PBE predicts that Sc2BiAlO6 in R3 has an E$_{form}$ of -2.72 eV per atom.

Experiment gives CoPt (P4/mmm) a formation enthalpy of -0.13 eV/atom (thermochemical compilation). optB88-vdW gives Bh CoPt (remark: doubtful: it includes the strain energy of another functional's geometry) an E$_{form}$ of 0.00 eV per atom.

PBEsol gives Ni$_4$CuSn$_5$ in P4/m an E$_{form}$ of 0.02 eV per atom.

MS2 gives ordered Mg$_2$Ge$_{0.5}$Si$_{0.5}$O$_4$ in P3m1 (remark: doubtful: it includes the strain energy of another functional's geometry) an E$_{form}$ of -2.70 eV per atom.

PET-OMAD-S (machine-learned potential) gives ordered Cd$_{0.6}$Zn$_{0.4}$S$_{0.6}$Se$_{0.4}$ in Cm an E$_{form}$ of -0.66 eV per atom.

PET-OMat-S (machine-learned potential) predicts that VMoN2 in P63/mmc has an E$_{form}$ of -0.86 eV per atom.

PET-OMAD-S (machine-learned potential) gives ordered ZnS$_{0.875}$Se$_{0.125}$ in P3m1 an E$_{form}$ of -0.80 eV per atom.

PBEsol gives Y$_2$HfNb in Pmm2 an E$_{form}$ of 0.26 eV per atom.

PBE predicts that ordered Au$_2$In$_{0.5}$Ga$_{0.5}$ in C2 has an E$_{form}$ of -0.13 eV per atom.

WC predicts that AuVC$_2$O$_6$ in R$\bar{3}$ (remark: doubtful: it includes the strain energy of another functional's geometry) has an E$_{form}$ of -1.23 eV per atom.

PBEsol predicts that LaBiFe$_2$O$_6$ in R32 has an E$_{form}$ of -1.82 eV per atom.

LDA predicts that ordered ZrSe$_{0.25}$Te$_{1.75}$ in P3m1 has an E$_{form}$ of -0.85 eV per atom.

vdW-DF2 predicts that ordered Ba$_{0.5}$Sr$_{0.5}$Hf$_{0.5}$Zr$_{0.5}$O$_3$ in Pmmm has an E$_{form}$ of -3.76 eV per atom.

rVV10 gives TiSi2C3 in P3m1 (remark: doubtful: it includes the strain energy of another functional's geometry) an E$_{form}$ of -0.15 eV per atom.

MACE-MPA-0 (machine-learned potential) gives Ta4AsBr in P4mm, No. 99 an E$_{form}$ of -0.24 eV per atom.

vdW-DF gives BaAl$_2$SnO$_6$ in R32 (remark: doubtful: it includes the strain energy of another functional's geometry) an E$_{form}$ of -2.48 eV per atom.